Simulation summary

TaNbN2 (P-6) (biaxial ε_∥ = -0.8%, (0001) plane) was studied in PET-OMat-S (machine-learned potential), where its volume equals 11.5 Å³ per atom.

rhombohedral BaTiO3 (R3m) (biaxial ε_∥ = +1.5%, (0001) plane) was studied in rigid-ion Morse (force field) (remark: doubtful), where its volume equals 13.1 Å³ per atom. Experimentally, unstrained BaTiO3 (R3m) has a volume of 12.84 Å³/atom (diffraction).

Within PBEsol, Hg2SSe (P3m1) (-1% [0001] uniaxial strain) is found to have a volume of 27.2 Å³ per atom.

Within PBEsol, SnSrZr2O6 (Cmmm) is found to have a volume of 13.7 Å³ per atom.

KMgLuN2 (P-4m2) (at 3 GPa) was studied in PBEsol, where its volume equals 19.0 Å³ per atom.

Rh5B4 (P6_3/mmc) (under 5 GPa) was studied in PET-OMat-S (machine-learned potential), where its volume equals 10.7 Å³ per atom. When Rh5B4 (P63/mmc) at ambient pressure is measured, the volume is 10.72 Å³/atom (diffraction).

Pt2Pd2GeSi3 (Pm) was studied in PET-OMat-S (machine-learned potential), where its volume equals 15.6 Å³ per atom.

Within PET-OMat-S (machine-learned potential), TaNbO5 (Pmn2_1) is found to have a volume of 14.4 Å³ per atom.

Zn3SeTe2 (P3m1) was studied in Stillinger-Weber (force field), where its volume equals 26.5 Å³ per atom.

Ta2Se3 (P21/m) was studied in r²SCAN, where its volume equals 20.4 Å³ per atom.

Within PET-OMat-S (machine-learned potential), Ta3W2Ru5 (P2/m) (at 12 GPa) is found to have a volume of 15.0 Å³ per atom.

Within GFN1-xTB (tight binding), W2S3Se (Cm) is found to have a volume of 17.3 Å³ per atom.

Within EAM (force field), WTi (Imma) is found to have a volume of 16.7 Å³ per atom.

Zn3S2Se (Imm2) (biaxial ε_∥ = -2%, (010) plane) was studied in MACE-MPA-0 (machine-learned potential), where its volume equals 20.8 Å³ per atom.

Within PBEsol, InGa2AlP4 (Pm) (biaxial ε_∥ = +1.5%, (010) plane) is found to have a volume of 22.2 Å³ per atom.

Within PET-MAD-S 1.6 (machine-learned potential), Nb3TiN4 (P-6m2) (-3% biaxial strain in the (0001) plane) is found to have a volume of 10.1 Å³ per atom.

ErFe4As12 (Im-3) was studied in PBE, where its volume equals 17.0 Å³ per atom.

AuCuSn8 (C222) (-0.8% uniaxial strain along [010]) was studied in SevenNet-0 (machine-learned potential), where its volume equals 25.4 Å³ per atom.

R8 Si (R-3) was studied in r²SCAN, where its volume equals 18.1 Å³ per atom. Experiment gives Si (Fd-3m) a volume of 20.02 Å³/atom (298 K, diffraction).

Within r2SCAN+D3(BJ), BiGaSe2Te (P3m1) (under 0.5 GPa) is found to have a volume of 26.7 Å³ per atom.

Within SevenNet-l3i5 (machine-learned potential), AlIn3O6 (Pm) is found to have a volume of 12.8 Å³ per atom.

Within PBEsol, K2ZnZrO4 (F-43m) is found to have a volume of 22.0 Å³ per atom.

InGaAlAs3 (P3m1) was studied in PBEsol, where its volume equals 24.6 Å³ per atom.

Within PBEsol, TaVMoO8 (Cm) (+1% [001] uniaxial strain) is found to have a volume of 13.3 Å³ per atom.